Computed values

Within r2SCAN meta-GGA, neutral Al on the P site in Al$_{2}$In$_{2}$PAs$_{3}$ (space group Amm2) (32-atom supercell) is found to have a computed largest gap near E$_{F}$ of 0.575 eV and a computed E$_{gap}$ (HOMO-LUMO) of 0.000 eV.

Cd substituting for Zn (site 1 of 2) in ZnTe (space group Pmmn) (site fraction 1/12) was studied in GGA-PBEsol, where its computed largest gap near E$_{F}$ equals 1.104 eV and its computed E$_{gap}$ (HOMO-LUMO) equals 1.104 eV. In experiments on undoped ZnTe (cubic, F-43m), the band gap is 2.25 eV (300 K).

Within HSE06 hybrid DFT, a neutral Hf vacancy (site 2 of 2) in ZrHf$_{3}$O$_{8}$ (space group C2/m) (36-atom supercell) is found to have a computed largest gap near E$_{F}$ of 2.942 eV, a computed E$_{gap}$ (HOMO-LUMO) of 2.104 eV, a cell spin magnetic moment of 4 μ_B and a largest local spin magnetic moment μ$_{spin}$ of 0.857 μ_B.

LiSrP (space group P-6m2) was studied in optPBE-vdW, where its computed largest gap near E$_{F}$ equals 0.870 eV and its computed E$_{gap}$ (HOMO-LUMO) equals 0.870 eV.

Within GGA-PBEsol, Ca substituting for Na in Cs2NaCoF6 (space group R-3m) (1 in 4) (remark: doubtful: the cell isn't fully relaxed) is found to have a computed largest gap near E$_{F}$ of 1.540 eV and a computed E$_{gap}$ (HOMO-LUMO) of 0.000 eV.

N substituting for O (next to 2 In and 1 Sc) in InScK$_{2}$O$_{4}$ (space group P2/m) (site fraction 1/16) was studied in r2SCAN meta-GGA (remark: doubtful), where its computed largest gap near E$_{F}$ equals 1.829 eV.

Within DD-r²SCANH, Hg substituting for Zn (site 1 of 4) in Zn$_{7}$BeTe$_{8}$ (space group Amm2) (site fraction 1/14) is found to have a computed largest gap near E$_{F}$ of 2.370 eV and a computed E$_{gap}$ (HOMO-LUMO) of 2.370 eV.

Se substituting for Te in Sr$_{2}$TeH$_{2}$ (space group I4/mmm) (site fraction 1/9) was studied in N12-SX, where its computed largest gap near E$_{F}$ equals 2.337 eV and its computed E$_{gap}$ (HOMO-LUMO) equals 2.337 eV.

Hf substituting for La in Sn$_{2}$La$_{2}$O$_{7}$ (space group Fd$\bar{3}$m) (site fraction 1/8) was studied in r²SCAN+D3(BJ)-ATM, where its computed largest gap near E$_{F}$ equals 3.376 eV and its computed E$_{gap}$ (HOMO-LUMO) equals 0.000 eV. As measured, undoped Sn2La2O7 (pyrochlore, Fd-3m) has a band gap of 4.3 eV.

Within CAM-B3LYP, a neutral vanadium vacancy in K$_{2}$H$_{2}$VOF$_{5}$ (space group C2/c) (44-atom supercell) is found to have a computed largest gap near E$_{F}$ of 6.786 eV, a computed E$_{gap}$ (HOMO-LUMO) of 6.786 eV, a cell spin magnetic moment of 3 μ_B and a largest local spin magnetic moment μ$_{spin}$ of 0.985 μ_B.

Tl₂ScKI₆ (space group #146) was studied in HISS, where its computed largest gap near E$_{F}$ equals 3.757 eV and its computed E$_{gap}$ (HOMO-LUMO) equals 3.757 eV.

Within DD-RSH-CAM, a neutral Ba vacancy (6-fold site) in BiBa$_{4}$I$_{5}$ (space group Immm) (30-atom supercell) (remark: doubtful) is found to have a computed largest gap near E$_{F}$ of 1.292 eV.

Cl substituting for F (site 1 of 3) in CaTiF5 (space group C2/c) (1 in 20) was studied in HISS (remark: doubtful), where its computed largest gap near E$_{F}$ equals 4.750 eV.

Within r2SCAN meta-GGA, Cl substituting for F (6-fold site) in AuNaCs$_{2}$F$_{6}$ (space group I4/mmm) (site fraction 1/18) is found to have a computed largest gap near E$_{F}$ of 3.190 eV and a computed E$_{gap}$ (HOMO-LUMO) of 1.457 eV.

Cu substituting for Zn in CdZnTe2 (space group R3m) (1 in 7) was studied in OFR2, where its computed largest gap near E$_{F}$ equals 0.928 eV and its computed E$_{gap}$ (HOMO-LUMO) equals 0.000 eV.

Within r2SCAN meta-GGA, Ag$_{2}$GeS$_{3}$ (space group Cmc2$_{1}$) is found to have a computed largest gap near E$_{F}$ of 0.938 eV and a computed E$_{gap}$ (HOMO-LUMO) of 0.938 eV. In the lab, it shows a band gap of 2.04 eV (powder, UV-vis diffuse reflectance).

Within r2SCAN meta-GGA, a neutral Al-on-Sb antisite in Al5P4Sb (space group I-4) (40-atom cell) (remark: doubtful) is found to have a computed largest gap near E$_{F}$ of 0.476 eV.

Li substituting for Na in juangodoyite Na2CuC2O6 (space group P21/c) (1 in 8) was studied in HSE06 hybrid DFT (remark: doubtful), where its computed largest gap near E$_{F}$ equals 3.727 eV.

Within HLE16, Ga2Te5 (space group I4/m) is found to have a computed largest gap near E$_{F}$ of 1.524 eV and a computed E$_{gap}$ (HOMO-LUMO) of 1.524 eV. Experiment gives Ga2Te5 (I4/m) a smallest direct gap of 1.36 eV (film, optical absorption corrected for scattering).

Within HSE06 hybrid DFT, a neutral O vacancy (next to 2 Bi and 2 Sc) in BiSc$_{2}$LaO$_{6}$ (space group Pmm2) (30-atom supercell) is found to have a computed largest gap near E$_{F}$ of 3.026 eV and a computed E$_{gap}$ (HOMO-LUMO) of 3.026 eV.

S substituting for P in AlP (space group P4$_{2}$/mnm) (site fraction 1/32) was studied in WC, where its computed largest gap near E$_{F}$ equals 1.617 eV and its computed E$_{gap}$ (HOMO-LUMO) equals 0.000 eV. As measured, undoped AlP (zincblende, F-43m) has a band gap of 2.45 eV (298 K, indirect).

Y$_{2}$Se$_{2}$Te (space group Immm) was studied in AM05, where its computed largest gap near E$_{F}$ equals 1.407 eV and its computed E$_{gap}$ (HOMO-LUMO) equals 1.407 eV.

Within B3PW91, neutral interstitial Xe in VCdCsCl$_{6}$ (space group P312) (27-atom supercell) (remark: doubtful) is found to have a computed largest gap near E$_{F}$ of 3.071 eV.

TiK₂As₂ (space group #72) was studied in TASK, where its computed largest gap near E$_{F}$ equals 1.029 eV and its computed E$_{gap}$ (HOMO-LUMO) equals 1.029 eV.